Calculated properties

With HSE06@PBE, we obtain for a free-standing 2D crystal of orthorhombic SrH<sub>4</sub>O<sub>3</sub> [Pmc2<sub>1</sub>, No. 26] (2 ML) a theoretical smallest valence-to-conduction band gap at the same k-point of 5.873 eV.
Calculations on monoclinic ordered In<sub>0.5</sub>Al<sub>0.5</sub>P<sub>0.5</sub>Sb<sub>0.125</sub>As<sub>0.375</sub> [Cm, No. 8] with PBE yield a volume per atom of 26.1 Å³/atom.
With SCAN, we obtain for a neutral Pd monovacancy in rhombohedral PdFeSi<sub>4</sub> [R-3m, No. 166] (cell size N<sub>atoms</sub> = 24) a DOS near E<sub>F</sub> (about ±0.4 eV) of 0.340 states/eV per atom.
Calculations on a free-standing 2D crystal of skippenite (Bi<sub>2</sub>Se<sub>2</sub>Te) (1 layer thick) with LDA (VWN) yield a theoretical smallest valence-to-conduction band gap at the same k-point of 1.113 eV. Measurements on bulk Bi2Se2Te (alloy, R-3m) find a band gap of 0.25 eV (ARPES at 10-80 K).
Calculations on cubic Cu<sub>2</sub>Ni [Fm-3m, No. 225] with vdW-DF-cx (remark: doubtful: it includes the strain energy of another functional's geometry) yield an E<sub>f</sub> of 0.50 eV per atom.
Calculations on chalcopyrite CdGeAs<sub>2</sub> with r2SCAN yield an a-axis lattice constant of 5.987 Å and a lattice parameter c of 11.27 Å. Experiment gives it a = 5.943, c = 11.217 Å (tetragonal).
With PBE, we obtain for the (10-10) face of wurtzite CdO (15.5 Å thick film) an ionization energy of 5.44 eV.
With r2SCAN, we obtain for C on the N site (next to 3 In and 1 Sc) in monoclinic Ga<sub>2</sub>AlIn<sub>2</sub>ScN<sub>6</sub> [Cm, No. 8] (site fraction 1/18) a total magnetic moment per cell of 1 μ_B and a largest on-site spin moment of 0.364 μ_B.
With MACE-MPA-0 (machine-learned potential), we obtain for Pt on the Ni site (6-fold site) in AuBe5-type Ni<sub>5</sub>Hf (site fraction 1/20) a substitutional energy of -0.38 eV.
With PBE, we obtain for the (11-20) face of rhombohedral Al<sub>4</sub>C<sub>3</sub> (6.7 Å thick film) a CBM depth below vacuum of 3.28 eV.
With r2SCAN+D3(BJ), we obtain for a free-standing 2D crystal of orthorhombic BiAgOCl<sub>2</sub> [Cmcm, No. 63] (1 layer thick) an average electron effective mass of 0.47 m₀.
With r2SCAN, we obtain for monoclinic ordered Si<sub>0.375</sub>Ge<sub>0.625</sub> [Cm, No. 8] an average distance d<sub>avg</sub> from Si to the 4 nearest atoms of 2.395 Å and an average distance d<sub>avg</sub> from Ge to the 4 nearest atoms of 2.431 Å.
Calculations on monoclinic ordered PdPtGe<sub>0.5</sub>Si<sub>1.5</sub> [Pm, No. 6] with RPBE (remark: doubtful: it includes the strain energy of another functional's geometry) yield an energy of mixing ΔE<sub>mix</sub> (reference states: Pt<sub>4</sub>GeSi<sub>3</sub> and Pd<sub>4</sub>GeSi<sub>3</sub>, both in space group Pm) of -7.563 meV/atom.
With PBEsol, we obtain for Zn on the Ga site in CuAu-I ordered In<sub>0.5</sub>Ga<sub>0.5</sub>As [P-4m2, No. 115] (site fraction 1/8) an a-axis lattice constant of 4.145 Å, a lattice parameter c of 5.901 Å, a ⟨d⟩ from the doped site to its 4 NNs of 2.452 Å and a per-atom volume change ΔV/V<sub>0</sub> of -0.534 %.
Calculations on the (11-20) face of trigonal Al<sub>2</sub>InSb<sub>3</sub> [P3m1, No. 156] (6.7 Å thick film) with LDA yield an ionization energy of 4.91 eV.
Calculations on the (111) face of Pd (17.9 Å thick film) with PBE yield a vacuum work function of 5.12 eV. In experiments on it, the work function is 5.55 eV ((111) face).
Calculations on monoclinic SnPbSeS [C2, No. 5] with LDA yield an E<sub>f</sub> of -0.52 eV per atom.
Calculations on rhombohedral ordered Hf<sub>0.5</sub>Zr<sub>0.5</sub>Mo<sub>1.5</sub>W<sub>0.5</sub> [R3m, No. 160] with optB88-vdW yield a DOS near E<sub>F</sub> (about ±0.4 eV) of 0.589 states/eV per atom.
With PBE+U, we obtain for cubic Cu<sub>4</sub>OS [P-43m, No. 215] a volume per atom of 17.0 Å³/atom.
Calculations on Fe on the Mn site (site 1 of 2) in triclinic Mn<sub>4</sub>MgO<sub>6</sub> [P-1, No. 2] (site fraction 1/12) with r2SCAN+rVV10 yield a total magnetic moment per cell of 5 μ_B and a largest on-site spin moment of 3.798 μ_B.
Calculations on the (11-20) face of trigonal GaNbC<sub>2</sub> [P-3m1, No. 164] (8.8 Å thick film) with PET-MAD-S 1.6 (machine-learned potential) yield a surface formation energy of 1.86 J/m².
With PBE0@PBE, we obtain for a free-standing 2D crystal of 1T-SnSSe (4 ML) (remark: doubtful) an ionization energy of 7.22 eV.
With r2SCAN, we obtain for BaSrHfTiO6 [Pmm2] an E<sub>f</sub> of -3.53 eV per atom.
Calculations on a free-standing 2D crystal of trigonal ordered In<sub>0.5</sub>Ga<sub>0.5</sub>Se [P-3m1, No. 164] (3 ML) with r2SCAN+D4 (remark: doubtful) yield an ionization energy of 5.83 eV.
With PBEsol, we obtain for orthorhombic PtS<sub>2</sub> [Pnnm, No. 58] an E<sub>f</sub> of -0.23 eV per atom. As measured, PtS2 (P-3m1) has a formation enthalpy of -26.64 kcal/mol, or -0.3851 eV/atom (298 K).
With r2SCAN, we obtain for the (100) face of triclinic La<sub>3</sub>SiI<sub>5</sub> [P-1, No. 2] (7.8 Å thick film) (remark: doubtful) a vacuum work function of 3.22 eV.
Calculations on a neutral native N interstitial in hexagonal MoHfN<sub>2</sub> [P-6m2, No. 187] (supercell size: 36 atoms, reference: pure elements) with PBE yield a formation energy of 3.36 eV.
Calculations on a neutral Na monovacancy in cubic Cd<sub>3</sub>Na [Fm-3m, No. 225] (cell size N<sub>atoms</sub> = 32) with PBE yield an average outward relaxation of the first-neighbor shell around the defect of -0.329 Å and a largest atomic shift in the host crystal of 0.329 Å.
Calculations on a neutral Si monovacancy (site 1 of 2) in monoclinic ordered Ge<sub>1.5</sub>Si<sub>1.5</sub>N<sub>4</sub> [C2, No. 5] (cell size N<sub>atoms</sub> = 28) with PBEsol yield a total magnetic moment per cell of 4.001 μ_B and a largest on-site spin moment of 0.489 μ_B.
With PBEsol, we obtain for the (100) face of tetragonal Zn<sub>2</sub>BVAs<sub>4</sub> [I-4, No. 82] (13.4 Å thick film) an average nearest-neighbor distance of 2.214 Å, a separation of the film's two opposite outermost atomic planes of 12.99 Å and a closest atom–atom distance of 2.060 Å.
Calculations on orthorhombic V<sub>2</sub>WHfO<sub>8</sub> [Pmmm, No. 47] with PBE (remark: doubtful: it includes the strain energy of another functional's geometry) yield an E<sub>f</sub> of -2.42 eV per atom.
Calculations on a (010) film of PbGeO4 (about 10 Å thick ({110} on the underlying tetragonal axes)) with PBE yield a CBM depth below vacuum of 7.05 eV.